First-principles data

Formula & Symmetry & Method & Remark & Computed band-gap energy [eV] & expt. \\
\hline
WSeS & P-3m1 & DFT-HSE06 & - & 1.18 & WSeS (P3m1): optical gap = 1.84 eV (film, 1 layer, photoluminescence band centre) \\
silicon(IV) oxide (SiO$_{2}$) & C2/c & DFT-HSE06 & - & 7.61 & SiO2 (amorphous, fused silica): band gap = 9.0 eV (298 K) \\
SrNiSn$_{4}$ & Cmcm & DFT-r2SCAN & - & 0.00 & - \\
Bi$_{4}$Po$_{3}$S$_{3}$ & R3m & DFT-HSE06 & - & 0.46 & - \\
MnRhSe$_{4}$ & P2/m & DFT-HSE06 & - & 0.00 & - \\
MnFeP2 & Pmn21 & DFT-HSE06 & - & 0.00 & - \\
C$_{9}$H$_{16}$CuN$_{2}$O$_{7}$ & P$\bar{1}$ & DFT-HSE06 & - & 4.26 & - \\
Sc₃MnC₄ (scandium manganese carbide) & Immm, orthorhombic & DFT-r2SCAN & - & 0.00 & - \\
LaPuO$_{5}$ & C2/c & DFT-r2SCAN & - & 1.75 & - \\
Tl4Ho3PuS8 & R-3m & DFT-HSE06 & 4f levels left out & 2.05 & - \\
FeNiCu$_{2}$ & P4mm & DFT-HSE06 & - & 0.00 & - \\
strontium dialuminate (SrAl$_{4}$O$_{7}$) & Pmn2$_{1}$ & DFT-HSE06 & - & 5.77 & SrAl4O7 (C2/c): optical gap = 5.11 eV (powder, doped with 15% Dy3+, combustion synthesis, UV absorption) \\
Sr$_{3}$Mg$_{2}$Cu$_{2}$As$_{4}$ & P$\bar{3}$m1 & DFT-HSE06 & - & 1.00 & - \\
RbZnInO3 & P21/m & DFT-HSE06 & - & 2.87 & - \\
C$_{6}$H$_{10}$N$_{2}$O$_{4}$ & Ibam & DFT-HSE06 & - & 2.30 & - \\
BaSn3O4 & P-62c & GW (G0W0 from r2SCAN) & - & 3.11 & - \\
ZrV2Pd4As4 & Pm & DFT-HSE06 & - & 0.00 & - \\
TaMnPt$_{6}$ & P4/mmm & DFT-r2SCAN & - & 0.00 & - \\
CaIrGe2 & Cmcm & DFT-r2SCAN & - & 0.00 & - \\
C$_{7}$H$_{15}$NO$_{5}$ & P2$_{1}$ & r2SCAN+rVV10 & - & 5.38 & - \\
Ca3(BO3)P & P63/mmc & DFT-r2SCAN & - & 2.98 & - \\
KSb4F13 & I4/m & DFT-HSE06 & - & 6.02 & - \\
AgMnO$_{3}$ & Cmmm & DFT-HSE06 & - & 0.00 & - \\
LiNp$_{2}$VO$_{8}$ & Cmmm & DFT-r2SCAN & - & 0.00 & - \\
Ti$_{2}$Co$_{6}$C & Fm$\bar{3}$m & DFT-r2SCAN & - & 0.00 & - \\
Sm$_{2}$SeO$_{6}$ & P2$_{1}$/c & DFT-HSE06 & 4f levels left out & 4.85 & - \\
CsLiCeCl$_{5}$ & C2/c & DFT-HSE06 & - & 4.82 & - \\
Na$_{4}$Mn$_{2}$O$_{5}$ & Fddd & r2SCAN+U & - & 2.20 & - \\
CsRb$_{2}$YBr$_{6}$ & P2$_{1}$/c & DFT-HSE06 & - & 5.68 & - \\
BaCuIrO5 & P-1 & DFT-r2SCAN & - & 0.00 & - \\
Na4Dy3ErSe8 & R-3m & DFT-HSE06 & 4f levels left out & 2.61 & - \\
PaUTi$_{2}$O$_{8}$ & P1 & DFT-HSE06 & - & 1.60 & - \\